Computed values

According to r2SCAN, Pd6Ag3Sn (#12) has a shear modulus of 40 GPa and a Young's modulus of 111 GPa. As measured, WSi2 (I4/mmm) has a shear modulus of 204 GPa. As measured, WSi2 (tetragonal, I4/mmm) has a Young's modulus of 438 GPa. According to PBEsol, hexagonal WSi2 (#180) has a shear modulus of 158 GPa and a Young's modulus of 388 GPa. According to r2SCAN, MgBeSn2P4 (I-4) has a shear modulus of 39 GPa and a Young's modulus of 99 GPa. According to r²SCAN+rVV10, Ag2CdGeTe2Se2 (#5) has a shear modulus of 13 GPa and a Young's modulus of 36 GPa. At the r2SCAN level, WMn3B4 (#6) shows a shear modulus of 188 GPa and a Young's modulus of 453 GPa. At the r2SCAN level, Co2Al3 (#164) shows a shear modulus of 89 GPa and a Young's modulus of 217 GPa. At the r²SCAN+rVV10 level, Cd2CP2O6Cl2·5H2O (#2) shows a shear modulus of 15 GPa and a Young's modulus of 38 GPa. According to r2SCAN, Li4Zn3In (#115) has a shear modulus of 32 GPa and a Young's modulus of 77 GPa. At the r2SCAN level, Sc4GaTe (#62) shows a shear modulus of 43 GPa and a Young's modulus of 108 GPa. According to r2SCAN, Th3SnC (#63) has a shear modulus of 38 GPa and a Young's modulus of 100 GPa. At the r2SCAN level, Sc2WO6 (#136) shows a shear modulus of 94 GPa and a Young's modulus of 244 GPa. Measurements on Ca3Al2Si3O12 (Ia-3d) find a shear modulus of 108.9 GPa (cubic garnet, single crystal, Brillouin spectroscopy). At the r2SCAN level, Ca3Al2Si3O12 (#230) shows a shear modulus of 109 GPa and a Young's modulus of 269 GPa. According to r²SCAN+rVV10, TaNbMo (#42) has a shear modulus of 65 GPa and a Young's modulus of 177 GPa. According to r²SCAN+rVV10, Cd4ZnSe5 (R3m) has a shear modulus of 16 GPa and a Young's modulus of 44 GPa. At the r2SCAN level, CaAu3In3 (#59) shows a shear modulus of 18 GPa and a Young's modulus of 50 GPa. At the r2SCAN level, CaCu2Al3 (#191) shows a shear modulus of 68 GPa and a Young's modulus of 163 GPa. According to r2SCAN, CaGe3 (#139) has a shear modulus of 35 GPa and a Young's modulus of 86 GPa. According to r²SCAN+rVV10, CaPdIn (#189) has a shear modulus of 23 GPa and a Young's modulus of 61 GPa. According to r2SCAN, Pr3Ni2B2N3 (#139) has a shear modulus of 83 GPa and a Young's modulus of 213 GPa. At the r²SCAN+rVV10 level, RbNaO (#129) shows a shear modulus of 20 GPa and a Young's modulus of 51 GPa. According to r2SCAN, orthorhombic Cu2GeSe3 (Imm2) has a shear modulus of 29 GPa and a Young's modulus of 76 GPa. At the r2SCAN level, FeCoSi (#164) shows a shear modulus of 123 GPa and a Young's modulus of 316 GPa. At the r2SCAN level, Al23B50 (P-1) shows a shear modulus of 125 GPa and a Young's modulus of 308 GPa. According to r²SCAN+rVV10, K2PtS2 (#71) has a shear modulus of 23 GPa and a Young's modulus of 60 GPa. According to r2SCAN, Ca2Pd3Au (#166) has a shear modulus of 41 GPa and a Young's modulus of 109 GPa. According to r2SCAN, La2CoSn4 (#38) has a shear modulus of 36 GPa and a Young's modulus of 90 GPa. At the r2SCAN level, pyrochlore Er2Pt2O7 shows a shear modulus of 108 GPa and a Young's modulus of 277 GPa. According to r2SCAN, Li3Sc5O8 (#166) has a shear modulus of 95 GPa and a Young's modulus of 233 GPa. According to r2SCAN, Sr2ZnAsN (P21/m) has a shear modulus of 35 GPa and a Young's modulus of 88 GPa. At the r2SCAN level, Y2PtSi (Amm2) shows a shear modulus of 43 GPa and a Young's modulus of 112 GPa. At the r²SCAN+rVV10 level, ZrNbO4 (C2/m) shows a shear modulus of 49 GPa and a Young's modulus of 135 GPa. According to r2SCAN, ZnAlAsS (I212121) has a shear modulus of 38 GPa and a Young's modulus of 97 GPa.